Calculated properties

* In2SnTe (I-42d, #122): HSE06 hybrid DFT theoretical least direct gap 0.23 eV, density 5.41 g/cm³, energy above competing phases 16 meV/atom
* calcite-type CoCO3: r2SCAN meta-GGA volume 9.2 Å³/atom [measured: volume 9.39 Å³/atom (diffraction)]
* tetragonal urea (CH4ON2): the RPA on formation and cohesion (on r2SCAN's orbitals) cohesive energy by the RPA 4.01 eV per atom, formation energy by the RPA -0.46 eV per atom [measured: formation enthalpy -333.4 kJ/mol (298.15 K, oxygen-bomb combustion calorimetry)]
* (011)-oriented C12TeF10 surface (P21, #4): r2SCAN+D4 surface energy 0.10 J/m2